First-principles data

Sc$_{3}$AlO$_{6}$ in R3 | WC | calculated VBM–CBM gap: 4.28 eV
B1 YN | HSEsol | calculated minimum direct band gap: 1.532 eV; vs measured: smallest direct gap = 1.45 eV (powder, optical absorption edge)
α-PbF$_{2}$ in Pnma | HSE06 | calculated VBM–CBM gap: 5.60 eV; vs measured: PbF2 (cubic, Fm-3m): band gap = 5.0 eV
BaCaHf2O6 in I-42m | r²SCAN | cell volume per atom: 13.6 A^3/atom
Chevrel-phase LiMo$_{6}$Se$_{8}$, +2% [1$\bar{1}$00] uniaxial strain | PBEsol | DOS within ~0.4 eV of E$_{F}$: 0.545 states/eV per atom | strain-induced change in total energy: 0.756 meV atom⁻¹ | uniaxial stress (+ tensile, − compressive): 0.658 GPa
PbSi$_{5}$C$_{5}$Sn in P3m1 | MACE-MPA-0 (machine-learned potential) | elastic stiffness constant C$_{44}$: 9.84 GPa | Poisson's ratio (Voigt–Reuss–Hill average): 0.319
YZn$_{4}$Al$_{8}$ in I4/mmm | PET-OMat-S (machine-learned potential) | elastic stiffness constant C$_{44}$: 18.59 GPa | Poisson's ratio (Voigt–Reuss–Hill average): 0.406 | polycrystalline P-wave velocity: 4.681 km s⁻¹ | aggregate shear-wave velocity V$_{S}$: 1.866 km s⁻¹ | Debye temperature (elastic): 244.2 K
Lu$_{2}$YSc$_{3}$O$_{9}$ in P3m1, biaxially strained by -1.5% in the (0001) plane | r²SCAN | hole effective mass m$_{h}$* harmonically averaged over directions: 0.986 m0 | strain-induced change in total energy: 5.752 meV atom⁻¹ | average in-plane normal stress (+ tensile, − compressive): -4.926 GPa
GaScO3 in R32 | PBEsol (remark: doubtful) | hole effective mass m$_{h}$* harmonically averaged over directions: 1.371 m0
Mn2AlSb in P21, +2% uniaxial strain along [001], other dimensions held | PBEsol | net spin moment: 1.09 μB per atom
CdMnSe2 in Cm, +1.6% biaxial strain in the (010) plane, other dimensions held | PBEsol | CBM effective mass: 0.15 m0
LiFe6Ge4 in R-3m, -1.5% biaxial strain in the (0001) plane | PBEsol | cell parameter a: 4.886 Å | unit-cell edge length c: 19.33 Å | density: 7.884 g/cm3 | average nearest-neighbor distance: 2.417 Å | shortest Li nearest-neighbour distance: 2.458 Å | longest Li bond length in the first coordination shell: 2.458 Å; vs measured: unstrained LiFe6Ge4 (monoclinic, C2/m): density = 7.1 g/cm³ (directly measured, not X-ray density); unstrained LiFe6Ge4 (R-3m): a = 5.052, c = 19.675 Å (powder X-ray diffraction)
hexagonal ReB$_{2}$, at a pressure of 6 GPa | PBEsol | DOS within ~0.2 eV of E$_{F}$: 0.209 states/eV per atom
ordered CsGeCl$_{1.5}$Br$_{1.5}$ in Cm | LDA | shear modulus (VRH average): 14.75 GPa | polycrystalline Young's modulus (Hill): 36.75 GPa
CoMnP in P-62m | PBE (remark: doubtful: it includes the strain energy of another functional's geometry) | ΔE$_{f}$: -0.61 eV atom⁻¹
PbCdS$_{2}$ in P3m1, at a pressure of 1.5 GPa | PBE | calculated minimum direct band gap: 1.875 eV
ordered InSe$_{0.25}$S$_{0.75}$ in P$\bar{6}$m2 | PBE+D3(BJ) | E − E(P3m1 ordering): 0.064 meV atom⁻¹
AgAsSe$_{2}$ in R$\bar{3}$m, at a pressure of 1.5 GPa | r2SCAN+D3(BJ) | DOS within ~0.2 eV of E$_{F}$: 0.070 states/eV per atom
L12-ordered Fe$_{3}$Pd | PBEsol | cell volume per atom: 12.3 A^3/atom; vs measured: volume = 13.91 Å³/atom (diffraction)
ordered W$_{0.5}$Mo$_{0.5}$ in Ama2, biaxially strained by +3.6% in the (010) plane | PBEsol | cell parameter a: 5.179 Å | b: 6.875 Å | unit-cell edge length c: 7.359 Å | density: 14.18 g/cm3 | average nearest-neighbor distance: 2.587 Å | shortest Mo nearest-neighbour distance: 2.515 Å
ordered Hf$_{0.5}$Ti$_{0.5}$TaSi$_{2}$ in Pmmm, at a pressure of 10 GPa | PBE | DOS within ~0.2 eV of E$_{F}$: 0.445 states/eV per atom
TiNbSe$_{2}$Te$_{2}$ in Pm | optB88-vdW | ΔE$_{f}$: -0.78 eV atom⁻¹
Mg$_{2}$HfSnO$_{6}$ in P4/mmm | r2SCAN+rVV10 (remark: doubtful: it includes the strain energy of another functional's geometry) | ΔE$_{f}$: -2.35 eV atom⁻¹
Sr$_{2}$TiTaO$_{6}$ in P4/mmm, strained +1.5% in shear between [110] and [001] | PBEsol | calculated VBM–CBM gap: 0.00 eV
M'-YTaO$_{4}$ in P2/c, biaxially strained by -2.25% in the (001) plane | PBE | hole effective mass m$_{h}$* harmonically averaged over directions: 1.855 m0 | strain-induced change in total energy: 10.85 meV atom⁻¹ | average in-plane normal stress (+ tensile, − compressive): -6.351 GPa
L12 Pt$_{3}$Mn in Pm$\bar{3}$m | PBE | density: 17.56 g/cm3 | average nearest-neighbor distance: 2.776 Å | cell parameter a: 3.926 Å | ⟨d⟩ from the Mn site to its 12 NNs: 2.776 Å; vs measured: a = 3.897 Å (diffraction)
cubic LaFeO3 in Pm-3m, at 6 GPa | LAK | DOS within ~0.2 eV of E$_{F}$: 0.230 states/eV per atom | electron spin polarization in an energy window around E$_{F}$: -18.98 %
InAl2N3 in P3m1 | LAK | cell volume per atom: 12.3 A^3/atom
ordered AgMg$_{0.5}$Zn$_{0.5}$H$_{3}$ in Fm$\bar{3}$m | PBE (remark: doubtful: it includes the strain energy of another functional's geometry) | ΔE$_{f}$: 0.45 eV atom⁻¹
La$_{3}$LuO$_{6}$ in Pm, strained +3.6% in shear between [001] and [010] | PBE | hole effective mass m$_{h}$* harmonically averaged over directions: 2.198 m0 | strain-induced change in total energy: 2.853 meV atom⁻¹ | shear stress σ$_{s}$: 1.591 GPa
PbNbCSn in P3m1, with the lattice vectors of PbTiCSn | PBE | DOS within ~0.2 eV of E$_{F}$: 0.786 states/eV per atom
In$_{2}$ScAlO$_{6}$ in I4/m, at a pressure of 4 GPa | PBE (remark: doubtful) | hole effective mass m$_{h}$* harmonically averaged over directions: 1.148 m0